First-principles data

GeBrI [P3m1]
functional: optB88-vdW
C33: 24.41 GPa
C44: 7.48 GPa

HfZrGe2O8 [C222]
functional: HSE03
calculated direct band gap: 4.553 eV

BiRuO3 [R3c], -3.6% biaxial (0001) strain at constant perpendicular cell length
functional: PBE
average DOS within approximately ±0.2 eV of the Fermi level: 0.623 states/eV per atom
strain-induced change in total energy: 51.92 meV/atom
average in-plane stress (tensile positive): -20.01 GPa

Ge2BiSb3Te8, atomically thin sheet, +1.5% equibiaxial in-plane strain
functional: PBE
calculated direct band gap: 0.429 eV

hafnium silicate [Cmmm], at 4.5 GPa
functional: PBEsol
atomic volume: 9.9 Å^3/atom
measured: HfSiO4 (I41/amd) at ambient pressure: volume 10.73 Å³/atom (diffraction)

IrSi2 [Fm-3m], +2.4% uniaxial strain along [001], other dimensions held
functional: PET-OMAD-S (machine-learned potential)
strain-induced change in total energy: 5.409 meV/atom
applied uniaxial stress (σ > 0 for tension): 4.814 GPa

Ga2PSb [P-4m2], cell parameters taken from In2PSb
functional: PBE
remark: doubtful
GH: 23.33 GPa
Young's modulus E in the Hill approximation: 47.21 GPa
C11: 48.87 GPa
C12: -2.10 GPa
C13: 1.25 GPa
C33: 46.64 GPa

Ca2BiNbO6 [Amm2], cell parameters taken from Sr2BiNbO6
functional: PBEsol
GH: 14.52 GPa
Young's modulus E in the Hill approximation: 37.94 GPa
Hill-averaged Poisson ratio: 0.306
isotropic aggregate VP: 3.871 km s⁻¹
S-wave velocity of the polycrystalline material: 2.045 km s⁻¹

Er4NiCd [F-43m]
functional: PBE
atomic volume: 24.8 Å^3/atom

PbCaFeNbO6 [F-43m]
functional: MACE-MPA-0 (machine-learned potential)
remark: without LO-TO splitting
highest phonon wavenumber at q = 0 (without LO–TO splitting): 707 1/cm

hcp Cu [P63/mmc], +1.6% biaxial strain in the (0001) plane, other dimensions held
functional: MEAM (force field)
remark: without LO-TO splitting
highest phonon wavenumber at q = 0 (without LO–TO splitting): 207 1/cm

WMoO2S2 [P-6m2], at 2 GPa
functional: PBE+D3(BJ)
wavenumber of the lowest-lying optical phonon at the Brillouin zone centre (negative if imaginary): 30.30 1/cm

AlBN2 [P3m1]
functional: r²SCAN+rVV10
remark: doubtful
average DOS within approximately ±0.4 eV of the Fermi level: 0.086 states/eV per atom

Cd3HgTe4 [P-43m], at 4 GPa
functional: Stillinger-Weber (force field)
atomic volume: 31.2 Å^3/atom

Na2MnZnSb2 [P-4m2]
functional: PBE
electron effective mass: 0.22 m₀

Mo2S3Se, atomically thin sheet
functional: GLLB-SC
hole conductivity effective mass (directional harmonic mean): 0.582 m₀

Hf4S2Se3Te3 [P3m1]
functional: r²SCAN+D3(BJ)
heat of formation: -1.41 eV per atom

Fe9PtPd2 [P4/mmm], ε_biax = +0.5% in the (001) plane
functional: EAM (force field)
strain-induced change in total energy: 0.120 meV/atom
average in-plane stress (tensile positive): 0.288 GPa

TiNbAl6 [P4/mmm]
functional: PBEsol
mass density: 4.032 g/cm^3
mean distance to the closest neighbouring atom: 2.697 angstrom
a-axis lattice constant: 3.814 angstrom
unit-cell parameter c: 8.572 angstrom
average nearest-neighbor distance at the 12-coordinate Ti site: 2.803 angstrom

NbSiC2 [R3m]
functional: PBEsol
atomic volume: 12.3 Å^3/atom

indium monotelluride [C2/m]
functional: LDA
bulk modulus: 29 GPa
measured: InTe (I4/mcm): bulk modulus 28.7 GPa (high-pressure diffraction)

ZrMoCS [P-6m2], P-6m2 configuration, 100% heteroatomic pairs
functional: PBEsol
atomic volume: 13.7 Å^3/atom

CaSrZr2O6 [Cmmm]
functional: SCAN
electron effective mass: 0.56 m₀

Ta2NbC3 [Pmc21]
functional: PBE
heat of formation: -0.16 eV per atom

GaAl6P7 [Cm], -1% biaxial strain in the (010) plane
functional: PBEsol
hole conductivity effective mass (directional harmonic mean): 0.338 m₀
strain-induced change in total energy: 2.254 meV/atom
average in-plane stress (tensile positive): -1.757 GPa

Bi2SeTe2, atomically thin sheet
functional: PBEsol
conduction band minimum below the vacuum level: 4.60 eV

CuZnO2 [P21/m]
functional: LDA
average DOS within approximately ±0.2 eV of the Fermi level: 0.229 states/eV per atom

antimony oxysulfide, atomically thin sheet
functional: HSE06
calculated direct band gap: 2.784 eV

LiAuCu [Imma]
functional: PET-MAD-S 1.6 (machine-learned potential)
atomic volume: 15.9 Å^3/atom

PZT 50/50 [Pmm2]
functional: PBEsol
atomic volume: 13.6 Å^3/atom

Zn2SnSiO6 [R3]
functional: optB88-vdW
remark: doubtful: it includes the strain energy of another functional's geometry
heat of formation: -2.01 eV per atom

thenardite (sodium sulfate) [Fddd], ε_biax = +1.5% in the (001) plane
functional: RPBE
calculated energy gap: 5.31 eV